1. InGa3Se2S2 in P3m1: MACE-MPA-0+D3(BJ) (machine-learned potential) second-order elastic constant C44 14.41 GPa
2. Pt2Si in P-62m, -4.5% biaxial strain in the (0001) plane: r2SCAN+SOC DOS within ~0.2 eV of EF 0.190 states/eV per atom, strain energy per atom 46.03 meV atom⁻¹, average in-plane normal stress (+ tensile, − compressive) -11.37 GPa
3. Cd6S5Se in P-3m1: DFT-PBE ΔEf -0.5 eV atom⁻¹
4. zirconium nitride in P63/mmc, uniaxial strain ∥ [0001]: +0.5%: DFT-r2SCAN volume per atom 12 Å³ per atom [lab value: unstrained ZrN (Fm-3m): volume = 11.99 Å³/atom (diffraction)]